intermetallic Li₂CuAl (No. 216) by r2SCAN meta-GGA -> α²F-weighted log-average phonon energy from r2SCAN 22.3 meV, r2SCAN London penetration depth λL in the clean limit 29 nm, r2SCAN superconducting coherence length in the clean limit 5702 nm, twice the first moment of the Eliashberg function α²F(ω) in r2SCAN 314 meV²
Ba₅Mg₃₀P₇ (barium magnesium phosphide) (No. 123) by r2SCAN, from the optical spectrum -> free-carrier plasma energy 3.84 eV
V₂CrB₆ (vanadium chromium boride) (No. 191) by DFT (PBEsol) (remark: the magnetic order is undecided) -> net spin moment 0.0 Bohr magnetons per atom
YTiGe (P4/nmm) by r2SCAN meta-GGA -> width of the photon-energy range with indefinite permittivity 0.00 eV, chroma √(a*² + b*²) 5, L* 74, a* (CIE 1976 L*a*b*) 3, colour coordinate b* -5, smallest principal value of ħω_p 1.72 eV
CaSnN₂ (calcium tin nitride) (No. 166) by DD-r2SCANH with spin-orbit coupling -> calculated band gap 3.2 eV [lab value: band gap = 2.3 eV (UV-vis diffuse reflectance)]
Mg5SiSb2 (R-3m) by r2SCAN+rVV10 -> ρ_calc 3.39 g/cc, decomposition energy ΔEd (compound minus competing phases) 4 meV/atom, atomisation energy per atom 2.81 eV/atom
SrCaLaH7 (P3m1) by r2SCAN meta-GGA -> calculated band gap 0.9 eV
Cs₃Hg₂F₇ (cesium mercury fluoride) (No. 139) by r2SCAN+rVV10 -> maximum n⁷p²/(ρv) for Brillouin scattering 75.4 10⁻⁹ m² s/kg, dn_avg/dP 7.22 10⁻³ per GPa, largest stress-optical coefficient 8.3 per TPa, largest longitudinal-mode acousto-optic figure of merit 4.96 10⁻¹⁵ s³/kg